Q: What does DFT (PBEsol) give for CaGaO5Ta (space group C2/c)?
A: The electron band mass is 0.72 m0.

Task: estimate the r2SCAN meta-GGA result for O6PSbSr (space group P312).
Answer: lowest zone-center optical phonon frequency (negative if imaginary) 131.0 cm^-1, average high-frequency dielectric constant 3.189, isotropically averaged refractive index n(λ → ∞) 1.786 and Δn (ne − no) -0.159

Task: estimate the HSE06 hybrid DFT result for HfMg3N6Zr2 (space group C2/m).
Answer: calculated VBM–CBM gap 2.10 eV

Measurements on AgY (Pm-3m) find a bulk modulus of 70.1 GPa (single crystal, from measured single-crystal elastic constants).
Task: estimate the DFT (PBEsol) result for CsCl-type AgY.
Answer: bulk elastic modulus 77 GPa

Experimentally, CuS2Sc (P3m1) has a volume of 18.40 Å³/atom (diffraction).
Task: estimate the HSE06 hybrid DFT result for CuS2Sc (space group P-42_1m).
Answer: atomic volume 17.8 A^3/atom

Task: estimate the HSE06 hybrid DFT result for PdIn (space group P6/mmm).
Answer: atomic volume 20.4 A^3/atom

Task: estimate the HSE06 hybrid DFT result for BaNi2Cd (space group R-3m).
Answer: lowest zone-center optical phonon frequency (negative if imaginary) 50.91 cm^-1

Q: What does DFT (PBEsol) give for Hf4Zr (space group I4/m)?
A: The density of states within about 0.2 eV of the Fermi energy is 1.433 states/eV per atom, the polycrystalline shear modulus in the Voigt-Reuss-Hill approximation is 43.39 GPa, the Young's modulus (Voigt–Reuss–Hill average) is 114.4 GPa, the single-crystal elastic constant C11 is 152.1 GPa, the single-crystal elastic constant C12 is 73.39 GPa and the single-crystal elastic constant C13 is 88.44 GPa.